Simulation summary

B3P2N (Cmc2_1, orthorhombic) by DFT (PBEsol) => computed band gap Eg 0.53 eV
hexagonal tantalum diboride, +3.38% shear deformation between [11-20] and [1-100] by r2SCAN meta-GGA => density of electronic states g(E) within roughly 0.2 eV on either side of the Fermi level 0.320 states/eV per atom, ⟨vF⟩ 8.978 10⁵ m/s, ΔE vs. the undeformed cell 7.659 meV per atom, shear stress 7.819 GPa
Tl3AsSe3 (thallium arsenic selenide) (R3m, rhombohedral), +2% (10-10) biaxial strain by PET-MAD-S 1.6 (machine-learned potential) => mean atomic volume 31.0 Å^3/atom; vs experiment: unstrained Tl3AsSe3 (R3m): volume = 28.50 Å³/atom (diffraction)
1T-chromium disulfide by rev-vdW-DF2 => density of electronic states g(E) within roughly 0.2 eV on either side of the Fermi level 0.663 states/eV per atom, ⟨vF⟩ 2.689 10⁵ m/s, degree of spin polarisation around EF 85.72 %, largest local spin magnetic moment μ_spin 2.298 μB
GeBiInSe4, freestanding sheet by HSE06@PBE => computed Eg (direct) 1.288 eV
NbW2MoSe8 (Pmm2, orthorhombic), -2.25% (010) biaxial strain by GFN1-xTB (tight binding) => density of electronic states g(E) within roughly 0.4 eV on either side of the Fermi level 0.317 states/eV per atom, ΔE vs. the undeformed cell 10.22 meV per atom, average of the two in-plane principal stresses (tension taken as positive) -4.029 GPa
Mg2H2GeO5 (Imm2, orthorhombic) by DFT (PBEsol) => density 2.741 g/cm^3, mean nearest-neighbour distance 1.523 Å, unit-cell parameter a 8.717 Å, b-axis length 10.95 Å, unit cell dimension c 5.160 Å
GaAl4P5 (Imm2) by DFT (PBEsol) => density 2.707 g/cm^3, mean nearest-neighbour distance 2.365 Å, unit-cell parameter a 3.867 Å, b-axis length 19.32 Å, unit cell dimension c 5.461 Å, P-site bond length averaged over the 4 nearest neighbours 2.366 Å
Sn2GePb (R3m, rhombohedral) by DFT (PBE) => density of electronic states g(E) within roughly 0.2 eV on either side of the Fermi level 0.171 states/eV per atom
ZrTiVSi3 (Amm2) by PET-OMat-S (machine-learned potential) => ΔEf -0.54 eV atom⁻¹
Ba2InNbO6 (P4/mmm), +2% biaxial strain in the (001) plane by SevenNet-l3i5 (machine-learned potential) => lowest q = 0 optical phonon frequency ν_opt (minus sign if imaginary) -281.2 cm⁻¹
fcc nickel by WC+SOC => magnetization M 0.63 μ_B/atom; vs experiment: saturation moment per atom = 0.6 μB (bulk)
Ag2ZnC4N4S4 (C2/c, monoclinic) by DFT (PBEsol) (remark: doubtful) => directional harmonic mean hole mass ⟨1/mh*⟩⁻¹ 3.211 m₀
KCuWN2 (P-4m2) by DFT (PBEsol) => density of electronic states g(E) within roughly 0.2 eV on either side of the Fermi level 0.586 states/eV per atom
GdTlMo2O8 (P4/nnc, tetragonal) by PBE+U => largest local spin magnetic moment μ_spin 6.840 μB
ordered InTe0.5S0.5 (Fmmm, orthorhombic), ε_biax = +3% in the (010) plane, all other strains zero by DFT (PBEsol) => ΔE vs. the undeformed cell 9.937 meV per atom, average of the two in-plane principal stresses (tension taken as positive) 1.862 GPa
MoSi4C5 (P3m1, trigonal), under uniaxial strain of +0.8% in the [11-20] direction by PET-OMAD-S (machine-learned potential) => ΔE vs. the undeformed cell 0.780 meV per atom, stress along the uniaxial loading direction (positive for tension) 2.795 GPa
LiAsWO6 (Imma, orthorhombic) by HSE06@PBE => computed Eg (direct) 4.506 eV
antiperovskite Mn3ZnC, NM calculation by PW91 (remark: doubtful: it includes the strain energy of another functional's geometry) => energy difference ΔE with respect to the ferromagnetically initialised state 266.4 meV per Mn atom
MnSnSe3 (R3, rhombohedral), under uniaxial strain of -2% in the [0001] direction by DFT (PBE) => unit-cell parameter a 6.802 Å, unit cell dimension c 18.34 Å, density 5.568 g/cm^3, mean nearest-neighbour distance 2.586 Å, smallest first-neighbour distance of tin 2.792 Å, distance from tin to the furthest atom in its first coordination sphere 2.886 Å
Hf2Nb2CrN5 (I4/mmm, tetragonal), ε_biax = +2.4% in the (001) plane, all other strains zero by DFT (PBEsol) (remark: doubtful) => ΔE vs. the undeformed cell 24.20 meV per atom
TiSiC2 (P3m1, trigonal), +1% (0001) biaxial strain by DFT (PBE) (remark: doubtful) => ε(0) 23.1
AlH3 (R-3c) by WC (remark: without LO-TO splitting) => highest-frequency Γ mode without LO–TO splitting 1878 cm⁻¹
CsKTeCl6 (F-43m, cubic), ε_biax = +4.5% in the (111) plane, all other strains zero by DFT (PBE) => mean nearest-neighbour distance 2.796 Å, smallest first-neighbour distance of cesium 3.776 Å, distance from cesium to the furthest atom in its first coordination sphere 3.907 Å
Hg2Mn4Se5Te (P3m1) by SevenNet-l3i5 (machine-learned potential) => bulk modulus B0 43 GPa
HfSiO4 (hafnium silicate) (Pmma, orthorhombic) by DFT (PBEsol) => mean atomic volume 22.7 Å^3/atom; vs experiment: HfSiO4 (I41/amd): volume = 10.73 Å³/atom (diffraction)
ordered Mg0.25Cd0.5Zn0.25S (P3m1, trigonal) by DFT (PBEsol) => ΔEf -0.85 eV atom⁻¹
HfNbSeSTe2, freestanding sheet, uniaxially strained in-plane by +4.8%, normal to a shortest lattice vector by DFT (PBEsol) => ΔE vs. the undeformed cell 13.72 meV per atom, uniaxial membrane stress (negative in compression) 2.463 N/m
PbGeTi2O6 (P4/mmm, tetragonal), P = 20 GPa by DFT (PBEsol) => unit-cell parameter a 3.773 Å, unit cell dimension c 7.534 Å, density 7.302 g/cm^3, mean nearest-neighbour distance 2.029 Å, smallest first-neighbour distance of lead 2.668 Å, distance from lead to the furthest atom in its first coordination sphere 2.716 Å
RuWCN (P63mc) by AM05 => computed band gap Eg 0.00 eV
Rb2AuInBr6 (Fm-3m), on the lattice of Rb2AuInI6 by DFT (PBE) => Br-site bond length averaged over the 2 nearest neighbours 2.980 Å
Pd (palladium) (Im-3m, cubic) by DFT (PBEsol) => density 12.00 g/cm^3, mean nearest-neighbour distance 2.674 Å, unit-cell parameter a 3.088 Å, Pd-site bond length averaged over the 8 nearest neighbours 2.674 Å; vs experiment: Pd (Fm-3m): density = 12 g/cm³ (at STP)